Calculated properties

| crystal | space group | system | method | result | lab value |
|---|---|---|---|---|---|
| γ-N | - | at 1 GPa | r²SCAN+D3(BJ) | lowest optical-branch frequency at the BZ center (negative for an imaginary mode) 71.76 cm^-1 | - |
| Hg3BeSe2Te2 | Pmm2 | - | DFT-PBEsol | lowest optical-branch frequency at the BZ center (negative for an imaginary mode) 18.21 cm^-1 | - |
| MgPd5As | P4/mmm | - | DFT-PBEsol | lowest optical-branch frequency at the BZ center (negative for an imaginary mode) 94.41 cm^-1 | - |
| TiCu4 | I4/m, No. 87 | - | PET-OMat-S (machine-learned potential) | lowest optical-branch frequency at the BZ center (negative for an imaginary mode) 152.9 cm^-1 | - |
| Mg2CdZnO4 | Cm, No. 8 | +1% biaxial strain in the (001) plane | DFT (r2SCAN) | lowest optical-branch frequency at the BZ center (negative for an imaginary mode) 77.61 cm^-1; direction-averaged optical dielectric constant 3.661; n_∞ (orientational average) 1.913 | - |
| Nb5Ru | P4/mmm | -0.8% uniaxial strain along [100] | DFT-PBEsol | lowest optical-branch frequency at the BZ center (negative for an imaginary mode) 79.53 cm^-1 | - |
| TaN | P-62m, No. 189 | - | DFT-PBEsol | lowest optical-branch frequency at the BZ center (negative for an imaginary mode) 148.1 cm^-1 | - |
| Ca4BaTe5 | I4/mmm, No. 139 | on the lattice of Ca4PbTe5 | DFT (r2SCAN) | lowest optical-branch frequency at the BZ center (negative for an imaginary mode) 32.13 cm^-1; direction-averaged optical dielectric constant 5.991; n_∞ (orientational average) 2.448 | - |
| Bi2GeO5 | Cmc21, No. 36 | +3% biaxial strain in the (001) plane | DFT-PBEsol | lowest optical-branch frequency at the BZ center (negative for an imaginary mode) 38.20 cm^-1; direction-averaged optical dielectric constant 5.345; n_∞ (orientational average) 2.312 | - |
| Li3Ga | Fm-3m, No. 225 | - | DFT (r2SCAN) | lowest optical-branch frequency at the BZ center (negative for an imaginary mode) 204.0 cm^-1 | - |
| AgC2N3 | Pnma, No. 62 | -3% uniaxial strain along [001] | DFT (r2SCAN) | lowest optical-branch frequency at the BZ center (negative for an imaginary mode) -32.61 cm^-1; direction-averaged optical dielectric constant 3.443; n_∞ (orientational average) 1.855 | - |
| RbCsZn2P2 | P-3m1 | - | DFT-PBEsol | lowest optical-branch frequency at the BZ center (negative for an imaginary mode) 47.33 cm^-1 | - |
| TiCu2 | P4/nmm | - | PET-MAD-S 1.6 (machine-learned potential) | lowest optical-branch frequency at the BZ center (negative for an imaginary mode) 124.4 cm^-1 | - |
| InAlN2 | P-4m2 | at 3 GPa | DFT-PBEsol | lowest optical-branch frequency at the BZ center (negative for an imaginary mode) 201.7 cm^-1 | - |
| AlGe2Sb | I-42d | - | DFT (LDA) | lowest optical-branch frequency at the BZ center (negative for an imaginary mode) 61.15 cm^-1 | - |
| CsLiTeO4 | F-43m, No. 216 | - | DFT-PBEsol | lowest optical-branch frequency at the BZ center (negative for an imaginary mode) -104.8 cm^-1; direction-averaged optical dielectric constant 2.504; n_∞ (orientational average) 1.583; birefringence (n_e − n_o) 0.000 | - |
| MgCuP | F-43m, No. 216 | - | DFT-PBEsol | lowest optical-branch frequency at the BZ center (negative for an imaginary mode) 132.2 cm^-1; birefringence (n_e − n_o) 0.000 | - |
| GaNbO4 | F-43m | - | SevenNet-0 (machine-learned potential) | lowest optical-branch frequency at the BZ center (negative for an imaginary mode) 44.67 cm^-1 | - |
| BaAu2O4 | I41/a, No. 88 | - | DFT (r2SCAN) | lowest optical-branch frequency at the BZ center (negative for an imaginary mode) 87.75 cm^-1; direction-averaged optical dielectric constant 5.837; n_∞ (orientational average) 2.416 | - |
| CaO | P63/mmc, No. 194 | - | r²SCAN+D4 | lowest optical-branch frequency at the BZ center (negative for an imaginary mode) 186.1 cm^-1; direction-averaged optical dielectric constant 3.595; n_∞ (orientational average) 1.896; birefringence (n_e − n_o) 0.035 | CaO (Fm-3m): electronic permittivity = 3.27; CaO (lime, Fm-3m): refractive index = 1.838 (at 589 nm) |
| α-Ta2C | P-3m1 | +2.4% shear strain between [11-20] and [1-100] | DFT (r2SCAN) | lowest optical-branch frequency at the BZ center (negative for an imaginary mode) 118.4 cm^-1 | - |
| Fe2Pd | Fd-3m, No. 227 | - | DFT (r2SCAN) | lowest optical-branch frequency at the BZ center (negative for an imaginary mode) 102.8 cm^-1 | - |
| In4Al2AsBi5 | P3m1 | - | DFT-PBEsol | lowest optical-branch frequency at the BZ center (negative for an imaginary mode) 17.87 cm^-1 | - |
| ScGe | Cmcm, No. 63 | - | PET-OMAD-S (machine-learned potential) | lowest optical-branch frequency at the BZ center (negative for an imaginary mode) 107.5 cm^-1 | - |